DFT results

compound & symmetry & case & method & remark & result & observed \\
\hline
CmNi$_{2}$ & Fd$\bar{3}$m & - & optB86b-vdW & not the ground state & density of states within about 0.2 eV of the Fermi level 0.416 states/eV per atom; spin polarisation near the Fermi level -11.28 %; largest spin moment on one atom 6.567 μB & - \\
Sc$_{2}$CuSi$_{2}$ & P4/mbm & same cell size and shape as Sc$_{2}$AgSi$_{2}$ & HSE06 & - & calculated band gap 0.00 eV & - \\
Cu2CoSiS4 & I-42m & - & r2SCAN & not the ground state & net magnetic moment 0.38 μB per atom & - \\
Al$_{4}$BAs$_{5}$ & R3m & - & r2SCAN & - & formation energy -0.39 eV per atom & - \\
Cd$_{2}$HfO$_{4}$ & C2/m & +1.5% (001) biaxial strain & MS-PBEl & - & volume 14.6 Å³ per atom & - \\
HfTiSe6 & Pm & - & r2SCAN+D3(BJ) & - & mean distance from the Se site to its first shell of neighbours 2.612 Å & - \\
Rb$_{2}$NaLiZn$_{2}$Se$_{4}$ & C222 & - & PET-OMat-S (machine-learned potential) & - & bulk modulus 23 GPa & - \\
Ba$_{2}$Fe$_{2}$OS$_{2}$F$_{2}$ & I4/mmm & - & PET-OMat-S (machine-learned potential) & - & lowest optical phonon at the zone centre (negative if imaginary) 70.49 cm⁻¹ & - \\
MgAu$_{2}$Al & P4/mmm & - & PBEsol & - & bulk modulus 110 GPa & - \\
Al4GaN5 & Immm & -3.6% biaxial strain in the (001) plane & PBEsol & - & volume 8.0 Å³ per atom & - \\
Ti3Si & I4/mmm & - & PET-OMat-S (machine-learned potential) & - & formation energy -0.43 eV per atom & - \\
AuBiF$_{4}$ & I4$_{1}$/amd & - & r2SCAN & - & formation energy -1.78 eV per atom & - \\
ordered Zn$_{0.75}$Hg$_{0.25}$S & P$\bar{4}$3m & - & rev-vdW-DF2 & - & highest zone-centre vibration of the computed cell 305.1 cm⁻¹ & - \\
MgCr2SnO6 & R3 & - & MACE-MPA-0 (machine-learned potential) & without LO-TO splitting & highest zone-center phonon frequency 673 cm⁻¹ & - \\
Al3Ga & Pm-3m & - & PBEsol & - & bulk modulus 75 GPa & - \\
CdSnTe$_{2}$ & R$\bar{3}$m & - & PBEsol & - & density of states within about 0.2 eV of the Fermi level 0.280 states/eV per atom; mean Fermi velocity 6.440 10⁵ m/s; Drude plasma energy (mean over directions) 3.391 eV; Drude plasma energy (in the basal plane) 3.350 eV; Drude plasma energy (along c) 3.473 eV; resistivity times mean free path, ρλ (mean over directions) 28.52 10⁻¹⁶ Ω m² & - \\
CsSiS3 & P-1 & +1.5% uniaxial strain along [100], other dimensions held & r2SCAN & without LO-TO splitting & highest zone-center phonon frequency 554 cm⁻¹ & - \\
zinc-blende Si$_{0.5}$Ge$_{0.5}$ & F$\bar{4}$3m & +2% (110) biaxial strain & PBEsol on HSE06 bands + SOC & - & electron mobility at 300 K (mean over directions) 997.0 cm²/(V s); electron mobility at 300 K (in the strained plane, on average) 1089 cm²/(V s); electron mobility at 300 K (normal to the strained plane) 813.6 cm²/(V s); hole mobility at 300 K (mean over directions) 3249 cm²/(V s); hole mobility at 300 K (in the strained plane, on average) 1373 cm²/(V s); hole mobility at 300 K (normal to the strained plane) 7000 cm²/(V s) & - \\
RbBr$_{2}$ & C2/m & - & HSE06 & without LO-TO splitting & highest zone-center phonon frequency 254 cm⁻¹ & - \\
ZrSiC$_{2}$ & P6$_{3}$mc & -1.5% (0001) biaxial strain & HSE06 & - & lattice constant a 3.253 Å; lattice constant c 11.29 Å; density 4.602 g/cm³; mean distance to the nearest neighbour 1.961 Å; shortest distance from C to its first shell of neighbours 1.893 Å; longest distance from C to its first shell of neighbours 2.098 Å & - \\
Ag$_{2}$SiS$_{3}$ & Cmc2$_{1}$ & - & MS1 & - & mean electron effective mass 0.25 electron masses & - \\
MgZn2S3 & I-4m2 & at 3 GPa & PBEsol+D3 & - & calculated smallest direct gap 2.643 eV & - \\
BeZn$_{3}$Te$_{4}$ & P$\bar{4}$m2 & - & r2SCAN & - & calculated band gap 2.20 eV & - \\
α-SeO$_{2}$ & - & -1% (001) biaxial strain & HSE06+D3(BJ) & - & calculated band gap 5.16 eV & - \\
BeMg$_{3}$S$_{4}$ & I$\bar{4}$2m & - & vdW-DF3-opt1 & doubtful: it includes the strain energy of another functional's geometry & formation energy -1.46 eV per atom & - \\
Rb2NaRhBr6 & P-3m1 & - & LDA & - & volume 29.6 Å³ per atom & - \\
SiBiTe3 & R-3 & - & r2SCAN+D3(BJ)-ATM & - & hole mass (harmonic mean over directions) 0.717 m_e & - \\
Ti$_{3}$Ag$_{2}$NiGaAl$_{2}$ & Amm2 & - & BLYP & - & density of states within about 0.2 eV of the Fermi level 0.763 states/eV per atom & - \\
Ta$_{3}$W$_{5}$ & Im$\bar{3}$m & - & vdW-DF2 & - & density of states within about 0.2 eV of the Fermi level 0.557 states/eV per atom & - \\
In$_{3}$AlAs$_{2}$Sb$_{2}$ & P3m1 & under uniaxial strain of +2% in the [0001] direction & PBEsol & - & volume 30.2 Å³ per atom & - \\
MnAgZnIn & P4mm & -2.25% uniaxial strain along [110] & AM05 & - & volume 15.8 Å³ per atom & - \\
beta-InSe & P63/mmc & +2% uniaxial strain along [1-100] & r2SCAN+D3(BJ) & - & calculated band gap 0.73 eV & unstrained InSe (P63/mmc): band gap = 1.34 eV (12 K, photoluminescence) \\